Computed values

AgC4InN2P2 (Cmm2)
functional: DFT-r2SCAN
remark: without LO-TO splitting
highest optical phonon frequency at Γ: 2272 cm^-1

Ti5Pt3 (P-4m2)
functional: PET-OMat-S (machine-learned potential)
Hill shear modulus: 78.57 GPa
isotropic Young's modulus in the Voigt–Reuss–Hill (VRH) scheme: 205.6 GPa
C11: 301.6 GPa
C12: 110.3 GPa
C13: 116.3 GPa
C33: 321.7 GPa

YSi2 (P6/mmm), +1.6% uniaxial strain along [0001]
functional: DFT (LDA)
atomic volume: 18.2 A^3/atom
expt.: unstrained YSi2 (P6/mmm): volume 17.71 Å³/atom (diffraction)

As2CaLaPd2 (P-3m1)
functional: PET-OMat-S (machine-learned potential)
frequency of the lowest Γ-point optical mode (negative values denote imaginary frequencies): 64.37 cm^-1

Al2Au2CuTi2Zn (P-4m2)
functional: DFT-PBEsol
heat of formation: -0.35 eV/atom

CuZr2 (C2/m), at 7.5 GPa
functional: DFT-HSE06
density of states within about 0.2 eV of the Fermi energy: 0.676 states/eV per atom

CrRbS2 (R3m), +1% isotropic strain within the (10-10) plane
functional: SevenNet-l3i5 (machine-learned potential)
frequency of the lowest Γ-point optical mode (negative values denote imaginary frequencies): 72.41 cm^-1

defect chalcopyrite manganese thiogallate
functional: MGGAC
maximum local spin moment: 4.460 μ_B